Calculated properties

trigonal NaP<sub>2</sub>TlZn<sub>2</sub> [P-3m1, no. 164]; MS-B86bl; cell volume per atom 22.4 Å³/atom
Be4FeSn [F-43m]; BEEF-vdW; cell volume per atom 10.1 Å³/atom
rhombohedral Bi<sub>2</sub>O<sub>6</sub>PbZn [R3, no. 146]; MACE-MPA-0 (machine-learned potential); cell volume per atom 14.9 Å³/atom
rhombohedral CdPb<sub>4</sub>S<sub>3</sub>Se<sub>2</sub> [R3m, no. 160], (11-20) in-plane biaxial strain of +0.75%; r2SCAN; cell volume per atom 26.6 Å³/atom
rhombohedral Au<sub>3</sub>Pt<sub>2</sub> [R-3m, no. 166], external pressure of 4 GPa; PET-MAD-S 1.6 (machine-learned potential); cell volume per atom 16.2 Å³/atom
orthorhombic Co<sub>2</sub>CuO<sub>5</sub>Sr<sub>2</sub> [Amm2, no. 38]; PBEsol (remark: doubtful); cell volume per atom 12.8 Å³/atom
HfNb2Si2C5 [R3m]; r2SCAN; cell volume per atom 13.0 Å³/atom
rhombohedral CdGa<sub>4</sub>SSb<sub>4</sub> [R3m, no. 160], +0.8% uniaxial strain parallel to [11-20]; r2SCAN; cell volume per atom 28.3 Å³/atom
tetragonal CdMg<sub>2</sub>Ti [P4/mmm, no. 123]; LDA; cell volume per atom 18.4 Å³/atom
monoclinic AuBr<sub>2</sub>ClK<sub>2</sub>Rb<sub>2</sub> [P2/m, no. 10]; HSE06; cell volume per atom 39.2 Å³/atom
hexagonal CeInRh [P-62m, no. 189]; PET-OMat-S (machine-learned potential); cell volume per atom 22.1 Å³/atom
La2TiN2Se2 [I4/mmm]; SCAN+rVV10; cell volume per atom 18.6 Å³/atom
Fe7Pt [I4/mmm]; r2SCAN; cell volume per atom 12.3 Å³/atom
orthorhombic O<sub>6</sub>Si<sub>2</sub>Sn [C222, no. 21], ordering with C222 symmetry, 67% of pairs unlike; rigid-ion Morse (force field); cell volume per atom 16.8 Å³/atom
BaMoW2Se3 [P21/m]; r2SCAN; cell volume per atom 22.8 Å³/atom
monoclinic Na<sub>2</sub>S<sub>4</sub>SbSc [P2/m, no. 10]; PBEsol; cell volume per atom 21.0 Å³/atom
triclinic C<sub>10</sub>H<sub>6</sub>N<sub>2</sub>O<sub>2</sub> [P-1, no. 2]; PET-OMAD-S+D3(BJ) (machine-learned potential); cell volume per atom 10.5 Å³/atom; vs measured: volume = 11.17 Å³/atom (293 K, diffraction)
orthorhombic AgAuIn<sub>4</sub> [Ama2, no. 40]; MACE-MPA-0 (machine-learned potential); cell volume per atom 24.1 Å³/atom
cubic C<sub>4</sub>Cr<sub>3</sub>Nb [Pm-3m, no. 221], (001) in-plane biaxial strain of -1%; SCAN+rVV10 (remark: doubtful); cell volume per atom 9.5 Å³/atom
CoPtNi3Al5 [I4mm]; r2SCAN; cell volume per atom 12.2 Å³/atom
tetragonal InNi<sub>2</sub>Ta [P4/mmm, no. 123]; r2SCAN+rVV10; cell volume per atom 14.8 Å³/atom
chromium gallium carbide MAX phase, (0001) in-plane biaxial strain of -1%; r2SCAN; cell volume per atom 10.8 Å³/atom
Ni2InBi [P4mm]; LDA; cell volume per atom 16.8 Å³/atom
trigonal AgCuF<sub>8</sub>Ti [P3m1, no. 156], external pressure of 16 GPa; PBEsol (remark: doubtful); cell volume per atom 11.2 Å³/atom
trigonal Al<sub>2</sub>CuHf<sub>2</sub>Ni<sub>3</sub> [P3m1, no. 156], external pressure of 3 GPa; r2SCAN; cell volume per atom 14.1 Å³/atom
SiSSe [Ima2]; PBEsol+D3; cell volume per atom 24.7 Å³/atom
orthorhombic AlGaLaZn<sub>2</sub> [Imm2, no. 44], external pressure of 2 GPa; PET-OMat-S (machine-learned potential); cell volume per atom 19.5 Å³/atom
orthorhombic CsCu<sub>2</sub>I<sub>4</sub>Tl [I222, no. 23]; PBEsol; cell volume per atom 39.3 Å³/atom
lanthanum stannate pyrochlore, -1% uniaxial strain parallel to [001]; PET-OMAD-S (machine-learned potential); cell volume per atom 14.0 Å³/atom
orthorhombic Bi<sub>2</sub>GeS<sub>2</sub>Te<sub>2</sub> [Pmm2, no. 25], external pressure of 1 GPa; HSE06; cell volume per atom 29.7 Å³/atom
trigonal N<sub>3</sub>TiVZr [P3m1, no. 156]; PBEsol; cell volume per atom 9.8 Å³/atom
monoclinic Au<sub>2</sub>Ba<sub>2</sub>Zn [C2/m, no. 12]; PBEsol; cell volume per atom 28.7 Å³/atom